rev-vdW-DF2 gives 2H-WSe2 (+1.5% isotropic strain within the (0001) plane) a volume of 21 Å³ per atom. In experiments on unstrained WSe2 (P63/mmc), the volume is 20.15 Å³/atom (diffraction).
PBEsol gives TaScC2 in R-3m a volume of 11 Å³ per atom.
PBEsol gives δ-WN (+1.5% isotropic strain within the (0001) plane) a volume of 10 Å³ per atom. In experiments on unstrained WN (P-6m2), the volume is 10.23 Å³/atom (diffraction).
PBE predicts that TiNbSnSrO6 in F-43m (P = 2.5 GPa) has a volume of 13 Å³ per atom.
MACE-MPA-0+D3(BJ) (machine-learned potential) gives CaMg2PBi in P3m1 (+3.6% biaxial strain in the (11-20) plane) a volume of 26 Å³ per atom.
SevenNet-0 (machine-learned potential) predicts that Ba2ZrNbO6 in P4/mmm has a volume of 15 Å³ per atom.
PET-OMat-S+D3(BJ) (machine-learned potential) gives In2GaAlN4 in P1 (P1 order with 67% unlike pairs) a volume of 13 Å³ per atom.
r2SCAN gives trigonal Cs3Sb2Br9 in P-3m1 a volume of 39 Å³ per atom. Experiment gives it a volume of 37.80 Å³/atom (diffraction).
r2SCAN gives AlInZn3O6 in R3m (+1% isotropic strain within the (0001) plane) a volume of 12 Å³ per atom.
PBE+D3(BJ) gives In3GaSe4 in Pm (-3.6% uniaxial strain along [100]) a volume of 28 Å³ per atom.
PBEsol gives CdZn2In2O6 in R3m (+0.8% biaxial strain in the (11-20) plane) a volume of 14 Å³ per atom.
SevenNet-0 (machine-learned potential) predicts that alpha-Co in P6_3/mmc (+1.2% isotropic strain within the (0001) plane) has a volume of 11 Å³ per atom. As measured, unstrained Co (P63/mmc) has a volume of 11.08 Å³/atom (diffraction).
MACE-MPA-0 (machine-learned potential) gives hcp Ru in P63/mmc (at 4 GPa) a volume of 14 Å³ per atom. Experimentally, Ru (P63/mmc) at ambient pressure has a volume of 13.55 Å³/atom (diffraction).
MACE-MPA-0 (machine-learned potential) gives smithsonite (ZnCO3) in R-3c a volume of 10 Å³ per atom. Experiment gives it a volume of 9.39 Å³/atom (diffraction).
PET-OMat-S (machine-learned potential) gives Al4C2Ge in R3m (at 4 GPa) a volume of 14 Å³ per atom.
PET-OMat-S (machine-learned potential) gives SnGe in P63mc a volume of 30 Å³ per atom.